DFT results

- GeO₄W (P2₁3): r2SCAN meta-GGA theoretical E_gap 4.0 eV
- Au₁₂Bi₂CaPb₃ (P3m1): r2SCAN meta-GGA theoretical E_gap 0.0 eV
- Sm2O3 (P-3m1): HSE06 hybrid DFT (remark: 4f levels left out) theoretical E_gap 5.5 eV; vs experiment: Sm2O3 (phase not stated): band gap 4.9 eV
- FOSc (Pca2₁): evGW0 theoretical E_gap 8.0 eV
- tetragonal LiO₂Y: HSE06 hybrid DFT theoretical E_gap 6.0 eV
- GaGeLaO₅ (Pbam): HSE06 hybrid DFT theoretical E_gap 5.0 eV
- normal spinel Cl₄Li₂Zn: DD-RSH-CAM with spin-orbit coupling theoretical E_gap 7.8 eV
- InLaPt₄ (F-43m): HSE06 hybrid DFT theoretical E_gap 0.0 eV
- LiO₃Sb (Fddd): HSE06 hybrid DFT theoretical E_gap 4.6 eV
- Be₃K₂S₄ (Ibam): HSE06 hybrid DFT theoretical E_gap 4.5 eV
- FNbO₂ (Amm2): HSE06 hybrid DFT theoretical E_gap 3.2 eV; vs experiment: FNbO2 (ReO3 type, Pm-3m): optical gap 3.1 eV (diffuse reflectance)
- Br₂F₆Na₃Ta (P-1): r²SCAN+rVV10 theoretical E_gap 3.5 eV
- Ag₃S₄Ta (P-43m): HSE06 hybrid DFT theoretical E_gap 2.8 eV
- Cl₆K₃Rh (P2₁/c): r2SCAN meta-GGA theoretical E_gap 2.2 eV
- LiTl2InCl6 (I4/m): r²SCAN+rVV10 theoretical E_gap 3.6 eV
- Cl₇InPd (C222): HSE06 hybrid DFT theoretical E_gap 2.3 eV
- AcKTe₂ (R-3m): HSE06 hybrid DFT theoretical E_gap 2.5 eV
- In2TeO6 (P312): HSE06 hybrid DFT theoretical E_gap 2.7 eV
- B₂BeS₄ (I-4): HSE06 hybrid DFT theoretical E_gap 3.3 eV
- LaO₆Sr₂V (Cmc2₁): r2SCAN meta-GGA theoretical E_gap 2.9 eV
- ScBeAlC2 (P2/m): HSE06 hybrid DFT theoretical E_gap 0.6 eV
- BaTa2O3(AsO4)2 (Cm): DD-r²SCANH with spin-orbit coupling theoretical E_gap 6.1 eV
- alpha-HfIN: DD-r²SCANH with spin-orbit coupling theoretical E_gap 3.0 eV
- HLa₆Ni₆Sc₃ (R-3), without spin polarization: r2SCAN meta-GGA theoretical E_gap 0.0 eV
- BiO₈V₂Y (I-4m2): HSE06 hybrid DFT theoretical E_gap 4.0 eV; vs experiment: Bi0.5Y0.5VO4 (alloy, I41/amd): band gap 2.7 eV (diffuse reflectance onset)
- BiNa₃S₄ (P-42₁c): HSE06 hybrid DFT theoretical E_gap 1.8 eV
- K₂LuO₄Y (P2/m): r2SCAN meta-GGA theoretical E_gap 4.3 eV
- B₂F₂H₁₀Sr₃ (C2/m): r²SCANh theoretical E_gap 4.3 eV
- Pb₄Th₅ (P6₃/mcm): r2SCAN meta-GGA theoretical E_gap 0.0 eV
- OTeTh (P4/nmm): HSE06 hybrid DFT theoretical E_gap 0.9 eV; vs experiment: optical gap 1.45 eV (at an unstated temperature, by optical absorption, on a single crystal)
- InPt₂Sr₂ (Immm): DFT (PBE) theoretical E_gap 0.0 eV
- Ca4Cu2ZnSi3 (P21/m): r2SCAN meta-GGA theoretical E_gap 0.0 eV